| crystal | symmetry | case | functional | result | lab value |
|---|---|---|---|---|---|
| Sr2H4SeS3 | Cm | uniaxial strain ε = -3% along [001] | HSE06+D3(BJ) | calculated minimum direct energy gap 4.402 eV; strain energy E_s 1.164 meV/atom; uniaxial stress (tension positive) -0.523 GPa | - |
| SrPb3S4 | R-3m | uniaxial strain ∥ [1-100]: +1%, transverse dimensions constant | HSE06 | calculated minimum direct energy gap 1.477 eV; strain energy E_s 0.789 meV/atom; uniaxial stress (tension positive) 0.932 GPa | - |
| ZrPt2S2Se4 | C2/m | - | LDA | calculated minimum direct energy gap 0.567 eV | - |
| MgZnO2 | P3m1 | uniaxial strain ∥ [0001]: +4.5%, transverse dimensions constant | PBEsol | calculated minimum direct energy gap 1.573 eV | MgZnO2 (alloy, P63mc): band gap = 4.5 eV (film) |
| CaAg2Se2 | P-3m1 | - | OFR2 | calculated minimum direct energy gap 0.775 eV | - |
| V2O5 | P-1 | uniaxial strain ∥ [100]: +2%, transverse dimensions constant | HSE06+D3(BJ) | calculated minimum direct energy gap 3.626 eV; strain energy E_s 0.579 meV/atom; uniaxial stress (tension positive) 0.705 GPa | unstrained V2O5 (Pmmn): smallest direct gap = 2.3 eV (powder, diffuse reflectance) |
| YScIn2N4 | C2/m | - | N12-SX | calculated minimum direct energy gap 3.111 eV | - |
| Pb6SSe3Te2 | Pmm2 | - | HSE06 | calculated minimum direct energy gap 0.717 eV; harmonic average of the effective mass of holes over crystal directions 0.121 m_0 | - |
| CsLiMgS2 | C2/m | - | LDA | calculated minimum direct energy gap 3.253 eV | - |
| Li2CdGeSe2Te2 | C2 | - | r2SCAN | calculated minimum direct energy gap 1.505 eV | - |
| Sn2PtS3Se3 | P3m1 | uniaxial strain ∥ [0001]: +2.4%, transverse dimensions constant | HISS | calculated minimum direct energy gap 2.107 eV | - |
| TiSiC2 | P-4m2 | - | GW (G0W0 from PBEsol) | calculated minimum direct energy gap 0.800 eV | - |